Calculated properties

Task: estimate the GGA-PBEsol result for Ti3GaC in Cmcm.
Answer: DOS within ~0.2 eV of EF 0.680 states/eV per atom, G_Hill 111.6 GPa, modulus of elasticity (Hill average) 270.9 GPa, Poisson's ratio (Hill) 0.214, polycrystalline longitudinal sound velocity 7.504 km s⁻¹ and polycrystalline transverse sound velocity 4.527 km s⁻¹

Task: estimate the GGA-PBEsol result for Pt2PbSrBa2O6 in Cm (biaxially strained by +1.6% in the (010) plane, cell otherwise fixed) (remark: without LO-TO splitting).
Answer: ω_max(Γ) 597 cm^-1

Q: What does GW (G₀W₀@HSE06) give for GaIn2P2Sb in I-4m2 (P = 1 GPa)?
A: The computed VBM–CBM gap is 1.03 eV.

Q: What does r2SCAN meta-GGA give for TiGeAs in P4/nmm?
A: The DOS within ~0.2 eV of EF is 0.366 states/eV per atom, the ħω_p (directional average) is 4.708 eV, the bare in-plane plasma frequency ωp,ab is 5.546 eV, the bare c-axis plasma frequency ωp,c is 2.233 eV, the ρ0λ averaged over transport directions is 14.89 10⁻¹⁶ Ω m² and the basal-plane ρλ is 10.99 10⁻¹⁶ Ω m².

Task: estimate the LDA+U result for TbNaO2 in I4_1/amd.
Answer: mean atomic volume 13.2 Å³/atom

Q: What does LAK give for Ba2InAsO6 in Fm-3m?
A: The mean atomic volume is 13.5 Å³/atom.

Q: What does r2SCAN meta-GGA give for rocksalt SnTe (+3% axial strain in the [110] direction)?
A: The mean atomic volume is 32.7 Å³/atom.
Experimentally, unstrained SnTe (Fm-3m) has a volume of 31.45 Å³/atom (diffraction).

Task: estimate the mBJ result for LuScIn2N4 in P2/m.
Answer: direction-averaged hole mass mh (harmonic mean) 0.502 m_0

Task: estimate the PET-MAD-S 1.6 (machine-learned potential) result for CuGaTeS in Cc.
Answer: formation energy from the elements -0.51 eV atom⁻¹

Q: What does GGA-PBEsol give for MgCsP in P4/nmm (remark: doubtful: two programs disagree under PBEsol)?
A: The lattice thermal conductivity in the c direction at room temperature is 1.010 W/(m·K).

Task: estimate the r2SCAN meta-GGA result for Al9TaTi2 in Fmmm.
Answer: ρ(300 K) 13.9 uOhm cm

Task: estimate the GGA-PBEsol result for Sc2MgO4 in Imma.
Answer: formation energy from the elements -3.32 eV atom⁻¹